With r²SCAN, we obtain for rhombohedral Mg₄Pt₃ (space group R-3m, rhombohedral) a (ρλ)_max (worst transport axis) of 18.8 ×10⁻¹⁶ Ω m².

Calculations on rhombohedral GaGeSb (space group R-3m, rhombohedral) with r2SCAN+rVV10 yield a N(EF) including spin-orbit coupling of 0.05 per eV per atom.

Calculations on monoclinic Ca₄IrZn (space group C2/c, monoclinic) with r²SCAN (remark: metallic, and in good metals electrons carry most of the heat) yield a bulk-to-shear modulus ratio of 2.47, a longitudinal elastic wave velocity (vl) of 3.40 km s⁻¹, a sound velocity vT (shear mode) of 1.74 km s⁻¹, an average sound velocity of 1.95 km s⁻¹, a θD of 189 K and a minimum lattice contribution to the thermal conductivity of 0.41 W/m·K.

With r²SCAN, we obtain for La2Au3Sn (space group Pmm2) a nearest-neighbour Au–Sn distance of 2.74 Å, a shortest Au–Au distance of 2.78 Å and a nearest-neighbour La–Au distance of 3.25 Å.

Calculations on orthorhombic Rb₂BaCdP₂ (space group Pmc2₁, orthorhombic) with r2SCAN+rVV10 yield an electron effective mass along the a axis of 0.14 m0, a me* along c of 0.24 m0 and an electron effective mass along the b axis of 0.26 m0.

With r²SCAN, we obtain for tetragonal MoNi₁₂Al₃ (space group P4/mmm, tetragonal) a (ρλ)_max (worst transport axis) of 72.7 ×10⁻¹⁶ Ω m² and a current spin polarization of 13 %.

With r2SCAN+U, we obtain for monoclinic Sr₂ScMoO₆ (space group C2/m, monoclinic) a ΔHf of -3.12 eV/atom.

Calculations on tetragonal Ir₃Ga₂Al (space group P4/mmm, tetragonal) with r²SCAN yield a 5d orbital population per Ir atom (occupied states) of 8.1, a DOS-weighted average of E − EF over occupied Ir 5d states of -3.99 eV, a 4s orbital population per Ga atom (occupied states) of 1.0, a DOS-weighted average of E − EF over occupied Ga 4s states of -9.01 eV, a 4p orbital population per Ga atom (occupied states) of 2.2 and a DOS-weighted average of E − EF over occupied Ga 4p states of -5.86 eV.

With r2SCAN shifted to the HSE06 gap, we obtain for trigonal Na₂Ti(PO₄)₂ (space group P-3, trigonal) a direct optical absorption onset E_onset at 1 μm⁻¹ of 4.72 eV, a theoretical absorption onset relative to the band gap of 0.07 eV, a direct optical absorption onset E_onset at 10 μm⁻¹ of 4.75 eV, a linear absorption coefficient (direct transitions, 589 nm) of 0.00 per μm and a limiting efficiency of a 0.5-micrometre-thick solar cell based on the direct absorption spectrum of 0.0 %.

Calculations on trigonal KNaIrF₆ (space group P312, trigonal) with HSE yield a theoretical Eg (direct) of 2.19 eV.

With r²SCAN, we obtain for tetragonal LaNi₂BiAs (space group P4/nmm, tetragonal) a reflectivity at 450 nm of 41 %, a reflectivity at 550 nm of 47 %, a reflectivity at 633 nm of 50 % and a reflectivity at 650 nm of 49 %.

With r²SCAN, we obtain for Y3InO (space group P63/mmc) an average interband contribution to Im(ε) in the 800–2500 nm range of 23.

Calculations on trigonal Ba₂NiF₆ (space group P-3m1, trigonal) with r2SCAN+U yield a distance to the convex hull of 0.0 meV/atom and a ρ of 5.76 g/cc.

With r²SCAN, we obtain for hexagonal Y₃Au₅ (space group P-62m, hexagonal) an electric field gradient Vzz at Y of 4.59 ×10²¹ V/m² and an electric field gradient asymmetry η at the yttrium nucleus of 0.05.

Calculations on monoclinic Cs₃USe₄ (space group P2/c, monoclinic) with r2SCAN+rVV10 yield a me* along c of 21 m0.

Calculations on hexagonal perovskite caesium copper trichloride (space group P6₁22, hexagonal) with r2SCAN+U+rVV10 yield an average volume per atom of 26.4 A^3/atom. Experimentally, it has a volume of 26.94 Å³/atom (diffraction).

With r2SCAN+rVV10, we obtain for orthorhombic Ba₂AlBiSb (space group Pmmn, orthorhombic) an average Bader charge of Ba of 1.28 e, an average Bader charge of Al of 0.73 e, an average Bader charge of Bi of -1.47 e and an average Bader charge of Sb of -1.83 e.

With r²SCAN, we obtain for orthorhombic Zr₂Cu₅Zn₅ (space group Pmmm, orthorhombic) an absorption cross section per unit volume of a small sphere in water from 400 to 700 nm of 20 μm²/μm³ and an absorption cross section per unit volume of a small sphere in water from 700 to 1350 nm of 4.6 μm²/μm³.

With r²SCAN, we obtain for trigonal Pu₂O₂(CN₂) (space group P-3m1, trigonal) an average volume per atom of 15.3 A^3/atom.

With r²SCAN, we obtain for monoclinic Sr₂Pd₂Cu (space group C2/c, monoclinic) a ΔHf of -0.48 eV/atom.

With r²SCAN, we obtain for triclinic MgAg₅Au₅ (space group P-1, triclinic) a plasma frequency ωp of 6.06 eV, a vF,rms of 10.4 ×10⁵ m/s, a resistivity–mean free path product (ρλ) of 14.8 ×10⁻¹⁶ Ω m², a lowest plasma frequency ωp of 5.39 eV, a maximum plasma frequency of 6.69 eV and a product of resistivity and electron mean free path along the most favourable axis of 12.4 ×10⁻¹⁶ Ω m².

With r²SCAN, we obtain for tetragonal Pd₅InTe (space group P4/mmm, tetragonal) an average interband contribution to Im(ε) in the 800–2500 nm range of 45.

Calculations on orthorhombic La₂PdGe₃ (space group Fmmm, orthorhombic) with r²SCAN yield a real part ε1 of the complex permittivity for 633 nm light of 3.7 and an imaginary relative permittivity (2nk) at 633 nm of 17.

Calculations on tetragonal La₅Mg₄Al (space group P4/mmm, tetragonal) with r²SCAN yield a bulk modulus B0 of 36 GPa.